{"compound": "MnFe3Co", "space_group": "Imm2", "system": "(010)-oriented surface, 7.0 Å film", "method": "MEAM (force field)", "surface energy [J/m2]": 2.2}
{"compound": "Ga2AlB5N8", "space_group": "Pm", "system": "point defect Va_B[0] (site 2 of 5), 32-atom cell, from the pure elements", "method": "PET-OMat-S (machine-learned potential)", "formation energy [eV]": 6.0}
{"compound": "HfTa2C2", "space_group": "Immm", "system": "(010)-oriented surface, 8.6 Å film", "method": "r2SCAN", "mean distance to the nearest neighbour [Å]": 2.140, "distance between the film's outermost nuclei [Å]": 6.716, "shortest distance between two atoms [Å]": 2.051}
{"compound": "La2Pd4Sb3As", "space_group": "P-4m2", "method": "HSE06", "density of states within about 0.4 eV of the Fermi level [states/eV per atom]": 0.295}
{"compound": "CdZn3Te4", "space_group": "P1", "system": "Hg substituting for Cd, 1 in 4", "method": "HSE06", "calculated widest gap near the Fermi level [eV]": 1.792, "calculated gap between filled and empty levels [eV]": 1.792}
{"compound": "magnesium pyrovanadate (Mg2V2O7)", "space_group": "C2/c", "system": "point defect Va_V[0], 44-atom cell", "method": "HSEsol", "calculated widest gap near the Fermi level [eV]": 2.649, "calculated gap between filled and empty levels [eV]": 2.649, "net spin moment of the cell [μB]": 1, "largest spin moment on one atom [μB]": 0.363}
{"compound": "VB3", "space_group": "C2/m", "method": "mTASK", "calculated band gap [eV]": 0.0}
{"compound": "LaNi2O4", "space_group": "C2/c", "system": "point defect Zr_La, 1 in 4", "method": "PBEsol", "remark": "doubtful: it relaxed to a cell whose proportions differ from the given one's by over 8%", "substitution energy [eV]": -0.8}
{"compound": "Fe2Ni3Cu", "space_group": "P4/mmm", "method": "PET-OMat-S (machine-learned potential)", "remark": "without LO-TO splitting", "highest zone-center phonon frequency [cm-1]": 287}
{"compound": "MgCd5STe5", "space_group": "P3m1", "system": "neutral Cd vacancy (site 2 of 5), 36-atom cell", "method": "r2SCAN", "calculated gap between filled and empty levels [eV]": 0.000}
{"compound": "InGaB2As3Sb", "space_group": "P1", "method": "r2SCAN", "volume [Å³/atom]": 20}
{"compound": "ruthenium monoboride (RuB)", "space_group": "Immm", "system": "(100)-oriented surface, 7.2 Å film", "method": "r2SCAN+SOC", "density of states within about 0.2 eV of the Fermi level [states/eV per atom]": 0.580}
{"compound": "Ni2AuCu", "space_group": "P4mm", "system": "(110)-oriented surface, 7.7 Å film", "method": "optB86b-vdW", "work function [eV]": 5.2}
{"compound": "CoSb2O3Br2", "space_group": "P-1", "system": "sheet, 2 layers", "method": "HSE06", "remark": "not the ground state", "net magnetic moment [μB/atom]": 0.4}
{"compound": "magnesium orthovanadate (Mg3V2O8)", "space_group": "R-3m", "system": "(0001)-oriented surface, 4.6 Å film", "lab value": "bulk Mg3V2O8 (Cmce): optical gap = 3.85 eV (fundamental absorption boundary, optical absorption)", "method": "HSE06", "calculated band gap [eV]": 1.6}
{"compound": "Cd3SSeTe", "space_group": "Cc", "system": "(010)-oriented surface, 3.8 Å film", "method": "LDA", "electron affinity [eV]": 4.0}
{"compound": "NiAgCu5", "space_group": "I4mm", "method": "PBEsol", "remark": "without LO-TO splitting", "highest zone-center phonon frequency [cm-1]": 269}
{"compound": "Ba2FeTaO6", "space_group": "Fm-3m", "system": "Sn substituting for Fe, 1 in 4", "method": "rMS-RPBEl", "remark": "not the ground state; doubtful: the cells may be in different spin or electronic states, so their differences needn't come from the stated change", "net spin moment of the cell [μB]": 14, "largest spin moment on one atom [μB]": 3.987}
{"compound": "Ag2Al", "space_group": "C2/c", "method": "r2SCAN", "volume [Å³/atom]": 16}
{"compound": "BaPdAs", "space_group": "P-6m2", "system": "(11-20)-oriented surface, 6.5 Å film", "method": "PBEsol", "work function [eV]": 3.2}
{"compound": "As2Se3", "space_group": "C2/m", "lab value": "As2Se3 (P21/c): formation enthalpy = -85.9 kJ/mol, or -0.178 eV per atom (at 298 K, by fluorine combustion calorimetry)", "method": "r2SCAN+rVV10", "remark": "doubtful: it includes the strain energy of another functional's geometry", "formation energy [eV/atom]": -0.1}
{"compound": "Zn4TeSSe2", "space_group": "Pm", "method": "WC", "hole mass (harmonic mean over directions) [m_e]": 0.245, "energy of mixing from Zn2SSe and Zn2TeSe in the Pmc21 structure [meV/atom]": 24.31}
{"compound": "β′-molybdenum trioxide", "space_group": "P21/c", "lab value": "MoO3 (Pnma): formation enthalpy = -745.3 kJ/mol, or -1.931 eV/atom (298 K, Kubaschewski thermochemical tables)", "method": "HSE06", "remark": "doubtful", "formation energy [eV/atom]": -1.9}
{"compound": "V8Al", "space_group": "I4/mmm", "system": "(110)-oriented surface, 12.6 Å film", "method": "PBEsol", "surface energy [J/m2]": 3.0}
{"compound": "Pd2AgSn8", "space_group": "C2/m", "system": "(100)-oriented surface, 8.2 Å film", "method": "r2SCAN", "density of states within about 0.2 eV of the Fermi level [states/eV per atom]": 0.444}
{"compound": "cubic antiperovskite Ca3SiO", "system": "point defect Sn_Si, 1 in 7", "method": "r2SCAN+SOC", "calculated gap between filled and empty levels [eV]": 0.142}
{"compound": "dinickel boride (Ni2B)", "space_group": "I4/mcm", "lab value": "volume = 8.82 Å³/atom (diffraction)", "method": "HSE06", "volume [Å³/atom]": 8}
{"compound": "Ge8S3Se3Te2", "space_group": "Cm", "system": "Al substituting for Ge (site 2 of 6), 1 in 16", "method": "rVV10", "net spin moment of the cell [μB]": 1, "largest spin moment on one atom [μB]": 0.221}
{"compound": "InGaAl4As6", "space_group": "P3m1", "system": "point defect Va_As[0] (site 3 of 6), 48-atom cell", "method": "HSE06", "remark": "doubtful", "calculated widest gap near the Fermi level [eV]": 0.220, "net spin moment of the cell [μB]": 0.500, "largest spin moment on one atom [μB]": 0.040}
{"compound": "Zr6CoRu3Sn6", "space_group": "P-6", "method": "PBEsol", "volume [Å³/atom]": 19}
{"compound": "pyrite-type MgTe2", "space_group": "Pa-3", "system": "(110) surface, 12.4 Å film", "method": "HSE06@PBE", "electron affinity [eV]": 3.6}
{"compound": "K2TaBr4I2", "space_group": "I4/mmm", "method": "PBEsol", "volume [Å³/atom]": 34}